First-principles data

TaTiCN in P4/mmm, neutral Ti vacancy defect, supercell of 32 atoms / GGA-PBEsol / density of states within about 0.4 eV of the Fermi level: 0.330 states/eV per atom
Sn2GeSiO8 in P2/m / optB88-vdW / mean electron effective mass: 0.21 m_e
wurtzite lithium chloride(11-20) surface, d_slab = 7.9 Å / GGA-PBE / electron affinity: 1.73 eV
B3As2Sb in P3m1 / PBE+D3(BJ) / calculated widest gap near the Fermi level: 0.725 eV / calculated gap between filled and empty levels: 0.725 eV
TiNbC2 in R-3m, (11-20) surface, 7.7 Å film / DFT-LDA / density of states within about 0.2 eV of the Fermi level: 0.349 states/eV per atom
boron nitride (BN) in Fmm2, sheet, 3L / revPBE / calculated band gap: 3.93 eV; vs measured: BN (hexagonal, trilayer, P63/mmc): band gap 6.2 eV (few layers, doped, 3 layers, 4.7 K, scanning tunnelling spectroscopy)
tantalum vanadium carbide (Ta2VC3) in Immm, (001) surface plane, d_slab = 9.2 Å / GGA-PBEsol / density of states within about 0.2 eV of the Fermi level: 0.562 states/eV per atom
Y3Pt4 in R-3 / r²SCAN / density of states within about 0.4 eV of the Fermi level: 0.391 states/eV per atom